Computed values

| crystal | symmetry | method | bulk modulus in the Reuss approximation at 300 K calculated with the PBEsol functional [GPa] | experimental value |
|---|---|---|---|---|
| AgInTm$_{2}$ | P4/mmm | PBEsol, Reuss's bound at 300 K | 71 | - |
| La2NiGa10 | I4/mmm | PBEsol, Reuss's bound at 300 K | 77.7 | - |
| GaNb$_{4}$ScSi$_{3}$ | P-1 | PBEsol, Reuss's bound at 300 K | 166 | - |
| ClF$_{4}$K$_{2}$La | P4/mmm | PBEsol, Reuss's bound at 300 K | 30 | - |
| AlB2-type tantalum diboride | - | PBEsol, Reuss's bound at 300 K | 306 | bulk modulus 336.3 GPa (AlB2-type hexagonal, powder, equation of state from high-pressure X-ray diffraction) |
| AgAlZn | Pnma | PBEsol, Reuss's bound at 300 K | 88.6 | - |
| AlNSc$_{3}$ | Pm-3m | PBEsol, Reuss's bound at 300 K | 112.2 | - |
| Ba$_{3}$CuHg$_{2}$Mg$_{3}$ | P-62m | PBEsol, Reuss's bound at 300 K | 25.7 | - |
| CaPtSi$_{3}$ | I4mm | PBEsol, Reuss's bound at 300 K | 106.4 | - |
| antifluorite beryllium carbide | - | PBEsol, Reuss's bound at 300 K | 195.1 | - |
| Co$_{4}$LuY | F-43m | PBEsol, Reuss's bound at 300 K | 127.9 | - |
| Ge$_{2}$OsTh$_{2}$ | C2/m | PBEsol, Reuss's bound at 300 K | 100 | - |